With GFN1-xTB (tight binding), we obtain for Si15C (Amm2, orthorhombic) a B_0 of 89 GPa.
Calculations on fluorite-type PtSn2 with GGA-PBEsol yield a mean atomic volume of 22.4 Å^3/atom. Experiment gives it a volume of 22.19 Å³/atom (diffraction).
With LDA, we obtain for ZrTiS4 (P-4m2, tetragonal) a mean atomic volume of 18.4 Å^3/atom.
Calculations on Ta3Co8Al (R3m, rhombohedral) with PET-OMat-S (machine-learned potential) yield a formation energy per atom of -0.24 eV atom⁻¹.
With PET-MAD-S 1.6 (machine-learned potential), we obtain for Sn2GeSi (R3m, rhombohedral) an isotropic shear modulus μ (Hill approximation) of 23.20 GPa, a Hill-averaged Young's modulus of 60.26 GPa, a C11 of 76.05 GPa, a C12 of 31.31 GPa, a C13 of 33.35 GPa and a C33 of 105.8 GPa.
With GGA-PBE, we obtain for W4MoN5 (P-6m2) (+2% uniaxial strain along [0001]) a DOS near E_F (about ±0.2 eV) of 0.572 states/eV per atom.
Calculations on CrB-type SrSi (Cmcm, orthorhombic) (-1.2% isotropic strain within the (100) plane) with GGA-PBE yield a first-shell Sr bond distance (max.) of 4.003 Å and a (100) out-of-plane strain of 0.779 %.
Calculations on Ge3Si3N8 (R-3m, rhombohedral) (+0.5% isotropic strain within the (0001) plane) with SevenNet-0 (machine-learned potential) yield an E_strained − E_unstrained of 0.959 meV atom⁻¹ and a mean in-plane normal stress in the tension-positive convention of 3.252 GPa.
Calculations on Ir2Ni2SiGe3 (Pm, monoclinic) (at 16 GPa) with GGA-PBEsol yield a first-shell Ge bond distance (max.) of 2.710 Å and a relative change in volume ΔV/V_0 of -7.205 %.
Calculations on Li2NbBiO6 (R-3) with GGA-PBEsol yield an a of 5.209 Å, a unit-cell edge length c of 14.33 Å, a D_calc of 6.092 g/cm³ and a mean NN distance of 1.967 Å.
With GFN1-xTB (tight binding), we obtain for NiSi (F-43m) a mean atomic volume of 18.0 Å^3/atom. Experiment gives NiSi (Pnma) a volume of 12.09 Å³/atom (diffraction).
With GGA-PBEsol, we obtain for wurtzite SiGe (P6_3mc, hexagonal) a computed E_g of 0.30 eV. Experimentally, Si0.5Ge0.5 (alloy, amorphous) has an optical gap of 1.43 eV (film, hydrogenated a-Si,Ge:H, about 50 at.% Ge, magnetron sputtered, Tauc plot).
Calculations on YMn2Ge2C (P4/mmm) (spins ferromagnetic) with GGA-PBE yield a mean atomic volume of 14.0 Å^3/atom.
Calculations on CuSn (Pm-3m, cubic) with GGA-PBE yield a D_calc of 7.923 g/cm³, a mean NN distance of 2.917 Å, an a of 3.368 Å and a mean distance d_avg of the 8 nearest atoms from the Sn site of 2.917 Å.
Calculations on Ag2CoSn (P4/nmm, tetragonal) with GGA-PBEsol yield a mean atomic volume of 16.0 Å^3/atom.
Calculations on AuZn2 (I4/mmm, tetragonal) (keeping the AuCu2 lattice) with BLYP yield a DOS near E_F (about ±0.2 eV) of 0.213 states/eV per atom and a ⟨v_F⟩ of 12.82 10⁵ m/s.
With HSE06@PBE, we obtain for SiO2 (I4/mmm, tetragonal) a computed E_g of 7.06 eV. As measured, SiO2 (α-quartz, P3121) has a band gap of 8.9 eV.
With HSE, we obtain for cubic GaN a computed lowest direct band-gap energy E_dir of 3.044 eV. In the lab, it shows a band gap of 3.28 eV (zinc blende, direct).
Calculations on FePt2Ni9 (P4/mmm, tetragonal) (uniaxial [001] strain of +1%) with PET-OMat-S (machine-learned potential) yield an E_strained − E_unstrained of 0.581 meV atom⁻¹ and a uniaxial stress σ (positive in tension) of 1.597 GPa.
Calculations on NiFe (Pm-3m, cubic) with GGA-PBE yield a DOS near E_F (about ±0.2 eV) of 1.572 states/eV per atom, a ⟨v_F⟩ of 2.457 10⁵ m/s, a degree of spin polarisation around E_F of -81.53 %, a maximum site-projected spin moment of 2.791 μ_B and an E − E(CuPt-type) of 76.69 meV atom⁻¹. As measured, Fe0.5Ni0.5 (alloy, Fm-3m) has an ordered moment of 2.6 μB (for Fe, neutron diffraction and magnetometry).
Calculations on rhombohedral LaGaO3 (R-3c) (+0.75% uniaxial strain along [0001]) with r2SCAN+D4 yield an E_strained − E_unstrained of 0.586 meV atom⁻¹ and a uniaxial stress σ (positive in tension) of 2.132 GPa.
Calculations on HfZrN2 (P4/mmm, tetragonal) with SevenNet-l3i5 (machine-learned potential) yield a mean atomic volume of 12.0 Å^3/atom.
With GGA-PBE, we obtain for NiCu8Al3 (I-4m2, tetragonal) a mean atomic volume of 12.5 Å^3/atom.
With PET-OMat-S (machine-learned potential), we obtain for Sn2SSe (Fd-3m, cubic) an energy relative to the ordered R-3m structure of 0.000 meV atom⁻¹.